Computed values

Crystal & Symmetry & Functional & V/N [Å³ per atom] & lab value \\
\hline
Al1 C3 Cu1 Ti5 & No. 160 & r2SCAN meta-GGA & 12.8 & - \\
Ba2 I1 Pt2 & No. 194 & r2SCAN+rVV10 & 33.1 & - \\
Ca1 Cl6 Sr2 & No. 189 & r2SCAN+rVV10 & 23.9 & - \\
N3 Na1 & No. 140 & r2SCAN meta-GGA & 12.4 & - \\
Cd1 I2 S3 Sb2 & No. 12 & r2SCAN+rVV10 & 29.6 & - \\
paraelectric BaAl₂O₄ & - & r2SCAN meta-GGA & 14.9 & volume = 14.88 Å³/atom (diffraction) \\
ordered LiHg₀.₅Zn₀.₅ & No. 216 & r2SCAN+rVV10 & 15.7 & - \\
Ba3 Cd1 N1 & No. 194 & DFT (PBEsol) & 34.5 & - \\